At the DFT-PBE level, the (11-20) surface of wurtzite InN [P63mc] (3.6 Å film) shows an electron affinity (EA) of 4.38 eV. Experimentally, InN (P63mc) has an electron affinity of 5.8 eV. At the PBE0@PBE level, the (110) surface of zinc-blende GaN [F-43m] (8.0 Å film) shows an electron affinity (EA) of 3.72 eV. Measurements on GaN (P63mc) find an electron affinity of 4.11 eV. At the DFT-HSE06 level, an ultrathin sheet of Na$_2$ReBr$_6$ (sodium hexabromorhenate) shows an electron affinity (EA) of 4.63 eV. According to DFT (LDA), the (0 1 0) facet of thenardite (sodium sulfate) (4.8 Å slab) has an electron affinity (EA) of 2.06 eV. At the LAK level, the (0 0 1) facet of GeO$_2$ (germanium dioxide) [I4$_1$/amd, no. 141] (11.4 Å slab) shows an electron affinity (EA) of 6.37 eV. At the HSE06@PBE level, the (11$\bar{2}$0) facet of wurtzite zinc selenide (6.0 Å slab) shows an electron affinity (EA) of 3.25 eV. Experimentally, ZnSe (F-43m) has an electron affinity of 4.09 eV (approximate value). At the DFT-r2SCAN level, the (11$\bar{2}$0) facet of Pb$_3$C$_2$Ge [P3m1, no. 156] (4.0 Å slab) shows an electron affinity (EA) of 4.17 eV. According to DFT (LDA), an ultrathin sheet of α-germanium selenide (thickness of 3 layers) has an electron affinity (EA) of 3.89 eV. In the lab, GeSe (Pnma) shows an electron affinity of 4.27 eV (ionisation energy less the band gap).